Cs2HfCl4F2 (C2/m) was studied in r2SCAN+rVV10 shifted to the HSE06 gap, where its refractive index at 589 nm (at 49° from c) equals 1.65, its refractive index at 589 nm (along b) equals 1.74 and its refractive index at 589 nm (at 38° from a) equals 1.74.
Within r2SCAN+U shifted to the HSE06 gap, KCd2MoF8 (P2/m) is found to have a refractive index at 589 nm (at 22° from a) of 1.55, a refractive index at 589 nm (at 23° from c) of 1.57 and a refractive index at 589 nm (along b) of 1.59.
Within r2SCAN+rVV10 shifted to the HSE06 gap, Na2LiSb (P63/mmc) is found to have a refractive index at 589 nm (across c) of 3.19 and a refractive index at 589 nm (along c) of 3.56.
Within r2SCAN+U shifted to the HSE06 gap, CaFe2(PO4)2 (C2/c) is found to have a refractive index at 589 nm (along b) of 1.72, a refractive index at 589 nm (at 43° from a) of 1.72 and a refractive index at 589 nm (at 15° from c) of 1.74.
Gd(C2O4)Cl·3H2O (P21/c) was studied in r2SCAN+rVV10 shifted to the HSE06 gap, where its refractive index at 589 nm (along b) equals 1.64, its refractive index at 589 nm (at 11° from a) equals 1.67 and its refractive index at 589 nm (at 14° from c) equals 1.69.
Cs2Cu3TiF12 (P21/c) was studied in r2SCAN shifted to the HSE06 gap, where its refractive index at 589 nm (perpendicular to the bc plane) equals 1.49, its refractive index at 589 nm (along c) equals 1.55 and its refractive index at 589 nm (along b) equals 1.55.
TlTbIn2Cl6 (R3) was studied in r2SCAN+rVV10 shifted to the HSE06 gap, where its refractive index at 589 nm (across c) equals 2.08 and its refractive index at 589 nm (along c) equals 2.13.
Within r2SCAN+U shifted to the HSE06 gap, K2MoCl4F2 (P-1) is found to have a refractive index at 589 nm (at 40° from c) of 1.76, a refractive index at 589 nm (at 39° from a) of 1.85 and a refractive index at 589 nm (at 35° from b) of 1.92.
Within r2SCAN+rVV10 shifted to the HSE06 gap, RbCu2I3 (Cmcm) is found to have a refractive index at 589 nm (along a) of 2.15, a refractive index at 589 nm (along b) of 2.13 and a refractive index at 589 nm (along c) of 2.09.
Within r2SCAN+U shifted to the HSE06 gap, FeGeO3 clinopyroxene is found to have a refractive index at 589 nm (at 37° from a) of 1.95, a refractive index at 589 nm (along b) of 1.96 and a refractive index at 589 nm (at 49° from c) of 2.00.
Within r2SCAN+rVV10 shifted to the HSE06 gap, LiDyTe2 (P-3m1) is found to have a refractive index at 589 nm (across c) of 3.47 and a refractive index at 589 nm (along c) of 3.17.
Within r2SCAN shifted to the HSE06 gap, CuScSnS3 (P21/m) is found to have a refractive index at 589 nm (nearly perpendicular to the bc plane) of 3.27, a refractive index at 589 nm (along b) of 3.49 and a refractive index at 589 nm (at 7° from c) of 3.80.
As measured, CN (Pbca) has a refractive index of 1.462 (film, at 670 nm, 100 K, two-laser interferometry). CN (Pnnm) was studied in r2SCAN shifted to the HSE06 gap, where its refractive index at 589 nm (along a) equals 2.25, its refractive index at 589 nm (along b) equals 2.12 and its refractive index at 589 nm (along c) equals 2.20.
Within r2SCAN shifted to the HSE06 gap, RbHSeO4 (P212121) is found to have a refractive index at 589 nm (along a) of 1.60, a refractive index at 589 nm (along b) of 1.59 and a refractive index at 589 nm (along c) of 1.61.
ScPuO4 (R-3m) was studied in r2SCAN shifted to the HSE06 gap, where its refractive index at 589 nm (across c) equals 2.41 and its refractive index at 589 nm (along c) equals 2.68.
Within r2SCAN+rVV10 shifted to the HSE06 gap, Sr3ThS7 (Imm2) is found to have a refractive index at 589 nm (along a) of 2.38, a refractive index at 589 nm (along b) of 2.39 and a refractive index at 589 nm (along c) of 2.29.
Zn2Mn(PO4)2 (P-1) was studied in r2SCAN+U shifted to the HSE06 gap, where its refractive index at 589 nm (at 27° from c) equals 1.70, its refractive index at 589 nm (at 25° from b) equals 1.73 and its refractive index at 589 nm (at 58° from a) equals 1.74.
AgIn(SO4)2 (R-3) was studied in r2SCAN shifted to the HSE06 gap, where its refractive index at 589 nm (across c) equals 1.72 and its refractive index at 589 nm (along c) equals 1.74.
C13H18BrNO2 (P-1) was studied in r2SCAN+rVV10 shifted to the HSE06 gap, where its refractive index at 589 nm (at 14° from b) equals 1.55, its refractive index at 589 nm (at 29° from a) equals 1.81 and its refractive index at 589 nm (at 20° from c) equals 2.03.
Within r2SCAN+U shifted to the HSE06 gap, Cs3MoF8 (I-42m) is found to have a refractive index at 589 nm (across c) of 1.62 and a refractive index at 589 nm (along c) of 1.64.
Within r2SCAN shifted to the HSE06 gap + spin-orbit coupling, Li2PaF7 (C2/c) is found to have a refractive index at 589 nm (along b) of 1.58, a refractive index at 589 nm (at 24° from a) of 1.59 and a refractive index at 589 nm (at 54° from c) of 1.59.
Experimentally, PbZrO3 (Pbam) has a refractive index of 2.2 (at 589 nm, greatest principal value). Within r2SCAN shifted to the HSE06 gap + spin-orbit coupling, PbZrO3 (Imma) is found to have a refractive index at 589 nm (along a) of 2.50, a refractive index at 589 nm (along b) of 2.54 and a refractive index at 589 nm (along c) of 2.53.
Within r2SCAN shifted to the HSE06 gap, Zn2As2O7 (C2/c) is found to have a refractive index at 589 nm (at 28° from a) of 1.78, a refractive index at 589 nm (at 47° from c) of 1.81 and a refractive index at 589 nm (along b) of 1.82.
Within r2SCAN+rVV10 shifted to the HSE06 gap, Rb5PdO2I (P4/mmm) is found to have a refractive index at 589 nm (across c) of 2.14 and a refractive index at 589 nm (along c) of 1.85.